DFT-PBEsol gives NiAs-type VP (P63/mmc) a lattice parameter a of 3.094 Å, a unit cell dimension c of 6.269 Å, a ρ of 5.234 g/cm3, a mean NN distance of 2.377 Å and a smallest interatomic separation of 2.377 Å. Experimentally, it has a = 3.18, c = 6.22 Å (NiAs type) and a density of 5 g/cm³ (hexagonal, theoretical density). DFT-PBEsol predicts that a sheet of PtS2 (at an in-plane biaxial strain of +2%) has a conduction band minimum below the vacuum level of 4.64 eV. DFT-r2SCAN gives neutral V_Ge in GeSi5 (Imm2, no. 44) (supercell of 30 atoms) an average outward movement of the atoms coordinating the defect site of -0.237 Å and a max. displacement of host atoms of 0.487 Å. DFT-PBEsol predicts that TiNbGe2(010) surface (Cmmm, no. 65) (t_film = 9.4 Å) has a density of states N(E) averaged over approximately EF ± 0.2 eV of 0.672 states/eV per atom. DFT-PBEsol predicts that PtGe4(100) surface (P4/nbm, no. 125) (t_film = 12.0 Å) has a theoretical band gap of 0.00 eV. PBE+D3(BJ) predicts that WMoTe4 (Pm, no. 6) has a cell volume per atom of 24.3 Å³ per atom. DFT-PBE gives RuNiGeSi(001) surface (P2_1, no. 4) (t_film = 4.7 Å) (remark: doubtful: it includes the strain energy of another functional's geometry) a surface energy per unit area of 1.64 J m⁻². HSEsol predicts that a (100) film of KAlF4 (ca. 7 Å thick, in the ordered crystal's own setting, outermost F sites occupied by H) has a theoretical direct gap Eg,dir of 7.339 eV. DFT-r2SCAN gives HfTiCSi(100) surface (Pmn2_1, no. 31) (t_film = 4.6 Å) a work function Φ of 3.26 eV. HSE06@PBE gives GaAlN2(11-20) surface (P3m1, no. 156) (t_film = 9.4 Å) an E_vac − E_VBM of 6.72 eV. r2SCAN+D3(BJ) predicts that γ-GaSe (R3m, no. 160) has a cell volume per atom of 24.6 Å³ per atom. Experiment gives GaSe (P63/mmc) a volume of 24.24 Å³/atom (diffraction). PET-MAD-S 1.6 (machine-learned potential) predicts that a neutral Si interstitial in Pb6SiO8 (P63mc) (30-atom cell, from the pure elements) has an E_f of 0.82 eV.